DFT results

PBE run on Na2BiVO6 [R3], on the lattice of Na2BiNbO6 finished: calculated electronic band gap = 0.5 eV
optB88-vdW run on 1T-PdTe2 (remark: doubtful: it includes the strain energy of another functional's geometry) finished: E_f = -0.3 eV/atom [expt.: formation enthalpy = -0.2617 eV/atom (298.15 K, solution calorimetry)]
PBEsol run on iron antimonide (FeSb3) [Im-3] finished: net spin moment = 0.2 μB/atom
PBEsol run on platinum nickel silicide (PtNiSi2) [P4mm] finished: density of states N(E) averaged over approximately EF ± 0.2 eV = 0.241 states/eV per atom, average electron speed at the Fermi level = 5.779 10⁵ m/s
LAK run on Ge1 Se2 Sn1, nanosheet (remark: doubtful: the k-points may have missed a band edge, or a crossing of bands) finished: ionization potential (IP) = 4.8 eV
LDA+SOC run on auricupride (AuCu3) finished: mean atomic volume = 12 Å³ per atom [expt.: volume = 13.08 Å³/atom (diffraction)]
PBEsol run on zirconium molybdenum nitride (ZrMoN2) [P-6m2], ε_biax = -1.5% in the (0001) plane finished: relative change in the (0001) interplanar spacing = 0.873 %
PBE run on Fe-Pt-In compound FePt2In [P4/mmm] finished: mean atomic volume = 16 Å³ per atom
LDA run on titanium silicide (TiSi) [Cmmm], ε_biax = +1.5% in the (001) plane finished: mean atomic volume = 14 Å³ per atom
rev-vdW-DF2 run on S2 Se1 Sn4 Te1 [Pm], ε_biax = +0.5% in the (100) plane finished: harmonic mean of the directional hole effective masses = 0.769 mₑ, energy difference ΔE with respect to the unstrained lattice = 0.175 meV per atom, average in-plane normal stress (+ tensile, − compressive) = 0.226 GPa
PBEsol0 run on WMoSe2Te2 [P-6m2] finished: calculated lowest direct band-gap energy E_dir = 2.003 eV
PBE run on α-MoSi2 [I4/mmm], ε_biax = -1% in the (110) plane finished: mean atomic volume = 13 Å³ per atom [expt.: unstrained MoSi2 (I4/mmm): volume = 13.42 Å³/atom (diffraction)]
PBEsol run on potassium copper manganese sulfide (KCu3MnS4) [P-43m] finished: lattice constant a = 5.664 Å, D_calc = 3.774 g cm⁻³, average nearest-neighbor distance = 2.291 Å
PBE+U run on Cr1 Ge2 Na1 O6 [C2/c] finished: E_f = -2.2 eV/atom
PET-OMat-S (machine-learned potential) run on calcium iron nitride (Ca3FeN3) [P6_3/m] finished: mean atomic volume = 16 Å³ per atom
PBE run on Hf-Ni-Al compound Hf2Ni2Al [P4/mbm], ε_biax = +1.6% in the (001) plane finished: lattice constant a = 7.095 Å, length of lattice vector c = 3.241 Å, D_calc = 10.21 g cm⁻³, average nearest-neighbor distance = 2.619 Å, shortest Hf–neighbor distance in the first coordination shell = 2.602 Å, longest Hf–neighbour distance in the first coordination sphere = 2.676 Å
PBE run on hafnium molybdenum nitride (HfMo3N4) [C2/m], +2.4% axial strain in the [100] direction finished: density of states N(E) averaged over approximately EF ± 0.2 eV = 0.408 states/eV per atom, energy difference ΔE with respect to the unstrained lattice = 10.58 meV per atom, axial stress under uniaxial loading (tensile positive) = 13.23 GPa
PET-OMat-S (machine-learned potential) run on As1 K1 O3 [Fd-3m], under 16 GPa pressure finished: mean atomic volume = 11 Å³ per atom [expt.: As1 K1 O3 (P21/c) at ambient pressure: volume = 17.18 Å³/atom (100 K, diffraction)]
PBEsol run on hafnium zirconium oxide (HfZrO4) [Pc], ε_biax = -1.6% in the (001) plane (remark: without LO-TO splitting) finished: highest Γ-point phonon frequency = 737 cm⁻¹
PBE+D3(BJ) run on Hf4 S5 Se3 [P3m1] finished: D_calc = 6.792 g cm⁻³, average nearest-neighbor distance = 2.585 Å, lattice constant a = 3.650 Å, length of lattice vector c = 23.54 Å, average distance from the Hf site to its 6 nearest neighbors = 2.591 Å
GW (G₀W₀@LDA) run on B4 MgO finished: calculated lowest direct band-gap energy E_dir = 5.794 eV [expt.: MgO (rock salt, Fm-3m): band gap = 7.7 eV]
revPBE run on aluminum scandium oxide (AlSc3O6) [R3] finished: average electron effective mass = 2.45 mₑ
PET-OMat-S (machine-learned potential) run on Nb4VC2N3 [Cm], -2% biaxial strain in the (001) plane finished: energy difference ΔE with respect to the unstrained lattice = 14.76 meV per atom, average in-plane normal stress (+ tensile, − compressive) = -10.95 GPa
PBEsol run on Fe2CoPtB2 [Cm] finished: mean atomic volume = 10 Å³ per atom